Computed values

Compound  Symmetry  Case  Method  Remark  Result  measured
TlZnP3O9  P-6c2  -  r2SCAN  -  average volume per atom 13.7 Å3/atom  TlZnP3O9 (Pbcm): volume = 14.10 Å³/atom (diffraction)
BaSbO2Cl  P4/nmm  -  r2SCAN+rVV10  -  average volume per atom 19.8 Å3/atom  BaSbO2Cl (Cmcm): volume = 20.63 Å³/atom (diffraction)
BaTh4Co4  Pmmn  (001) surface, no spin  r2SCAN+rVV10  -  work function φ 2.59 eV  -
RbLiS  P4/nmm  phosphorus dopant on a sulfur site (P_S)  the study of a defect (r2SCAN+rVV10, against HSE06's band edges)  -  defect formation energy at mid-gap under the most favorable growth conditions 1.07 eV  -
delafossite copper gallium oxide  -  -  r2SCAN  -  density ρ 6.30 g cm⁻³; energy relative to the most stable decomposition products -16 meV per atom; cohesive energy (E_coh) 4.61 eV/atom  density = 6.034 g/cm³ (X-ray)
GaAs grown in a hydrogen ambient (10^−1 bar, 500 °C, anion share 0.8) with Be at a doping level of 10^19.2 cm⁻³ and given a post-growth anneal at 400 °C  -  -  Ours   (r2SCAN)  -  base-10 logarithm of the hole concentration per cm³ 19.20; log₁₀(compensating charge density/cm⁻³) 13.08; thermodynamic supersaturation -0.239 eV  -
Ni9S8  Fm-3m  -  r2SCAN+rVV10  -  average volume per atom 14.5 Å3/atom  -
VN on 2.1 nm HfO2 and 0.7 nm SiO2, cap plane with 1 Al and 2 Zr, oxygen plane with 3 vacant, contact plane with 4 vacant  -  -  Ours   (PBE)  -  threshold voltage 0.348 V; log10 of the gate leakage J_leak -5.52 A/cm²; channel carrier density n_s 4.94 10¹²/cm²; Φ_m,eff 4.56 eV; interface separation work (W_sep) 7.77 J m⁻²  -
BaNi2Ge2  I4/mmm  -  r2SCAN  -  average volume per atom 20.3 Å3/atom  -
InSbO4 (indium antimonate)  Cmmm  -  DD-RSH-CAM with spin-orbit coupling  -  calculated lowest direct band-to-band transition energy minus band gap in DD-RSH-CAM 0.00 eV  -
KTlF4  P4/mmm  -  HSE06  -  calculated VBM–CBM gap 3.95 eV  -
YNi4Ge2  P42/mnm  -  r2SCAN  -  net magnetization 0.00 μB per atom  -
RaRh(10-10) surface  P63/mmc  -  r2SCAN  -  surface formation energy 0.53 J m⁻²  -
CsCaSb  P4/nmm  -  r2SCAN+rVV10  -  inverse polar-phonon emission rate of hot electrons 11.5 fs; hot-electron cooling rate via polar phonon emission 0.734 eV/ps; hot-electron effective mass 0.488 m0; dielectric factor 1/ε_∞ − 1/ε_0 in the Fröhlich cooling rate 0.0777  -
PuFeC2  Amm2  -  the Hubbard-I limit (on PBEsol, with multiplets scaled as the lanthanides' are)  -  f-ion valence in the Hubbard-I approximation 3; Hubbard-I excitation energy for fⁿ → fⁿ⁺¹ + valence-band hole 2.9 eV  -
L10 PtHg  -  -  PBE  -  ΔE_f 0.03 eV/atom  -
MgPt7Ag  P312  -  PBE  -  ΔE_f -0.24 eV/atom  -
silicon containing 10^16.1 B atoms/cm³ and 10^20 Sn atoms/cm³ as grown in a 10^0 bar hydrogen ambient at 610 °C  -  -  Ours   (r2SCAN)  -  base-10 logarithm of the hole concentration per cm³ 16.10; E_A − E_V 0.0274 eV; thermodynamic supersaturation 0.228 eV  -
CaCrO4 (calcium chromate)  I41/a  -  r2SCAN  -  net magnetization 0.00 μB per atom  -
Sr3Fe2O5  Immm  -  r2SCAN+U  -  net magnetization 0.00 μB per atom  -
Si: silicon with 1 C and 2 In added, and 2 Si removed, structure e3ed51  -  -  Ours   (PBEsol)  -  energy relative to the initial configuration -0.90 eV  -
PbZn26OS26  P1  -  r2SCAN  -  density ρ 4.32 g cm⁻³; cohesive energy (E_coh) 3.21 eV/atom  -
−2% strained Rh3Pt/Ru(0001) surface at 1000 Pa and 250 °C  -  -  VASP (RPBE)  -  minimum exchange energy with the second layer 0.28 eV; activation barrier for the O + H reaction 1.18 eV; energy barrier for the OH + H reaction 0.78 eV; log10 of the time to clean the surface in seconds -0.11  -
cation-first Al3InAsSb3-on-Ga3InSb4 heterojunction at a strain of +0%  -  -  PBEsol  -  magnitude of the barrier strain 1.35 %  -
WS2, doped with 10^20.45 cm⁻³ Nb, grown at 1100 °C with anion share 0.9  -  -  VASP (PBEsol with hybrid band edges)  -  base-10 logarithm of the hole concentration per cm³ 20.45; thermodynamic supersaturation -0.0816 eV  -
Ag  Fm-3m  (100) surface  r2SCAN  -  work function φ 4.22 eV  work function = 4.6 eV ((100) face)
CaCu5-type LaCu5  -  -  r2SCAN  -  ΔE_f -0.14 eV/atom  formation enthalpy = -75.7 kJ/mol (298 K)
Ti–V_O–Al complex (threefold O site) in polar-phase HfO2 for Δμ(O) = −4 eV  -  -  VASP (HSE06 single points, Freysoldt)  -  thermal ionisation energy of the first trapped electron 2.81 eV; vertical trap depth of the first electron 3.78 eV; effective correlation energy U 1.18 eV; binding energy 1.61 eV  -
Ga-doped Ge with a doping level of 10^19.92 cm⁻³ and a growth temperature of 800 °C  -  -  VASP (PBEsol)  an upper limit  log₁₀(compensating charge density/cm⁻³) 12  -
InAsO4  P21/c  -  r2SCAN+rVV10  -  average volume per atom 10.7 Å3/atom  -
TmPaO4  P4/mmm  -  r2SCAN  4f moments left out  net magnetization 0.00 μB per atom  -
LiMg5TaO8  Immm  ion: Mn4+  a hybrid's calculation of manganese's light (HSE06 ΔSCF on r2SCAN+U's structure, scaled to measurement)  -  Mn⁴⁺ ²E emission energy 1.87 eV  -